First-principles data

compound, space group, theory, volume [Å³/atom], observed
Dy₂Nb₃Si₄, P2₁/c, r²SCAN, 17.9, -
Lu₄Ni₂PbGe₄, C2/m, r²SCAN, 19.1, -
SrCa₂P₂, P3̄m1, HSE06, 28.6, -
MgHgSnSe₄, I4̄, r2SCAN+rVV10, 27.7, -
barium nickel tungstate (Ba₂NiWO₆), Fm3̄m, r2SCAN+U, 13.2, volume = 13.11 Å³/atom (diffraction)
Y₁₇Zr₆MoO₃₆, P1, r²SCAN, 14.4, -
ZnAu2F8, P21/c, r2SCAN+rVV10, 13.4, volume = 14.07 Å³/atom (diffraction)
Ni3In7, Im-3m, r²SCAN, 19.4, -
Bi₂In₃O₈, C2/m, r²SCAN, 14.6, -
DyRhBi, P6̄2m, r2SCAN+rVV10, 21.7, -
titanium phosphide (TiP), F4̄3m, r²SCAN, 21.2, -
BaBi₂O₅, Cmcm, r²SCAN, 17.7, -
zirconium monoboride (ZrB), R3̄m, r2SCAN+rVV10, 13.8, -
TaNiB, Cmcm, r2SCAN+rVV10, 10.9, -
Hf₃TiC₄, R3̄m, r²SCAN, 11.9, -
CaHf₂₇Zr₂₆N₅₄, P1̄, r²SCAN, 11.9, -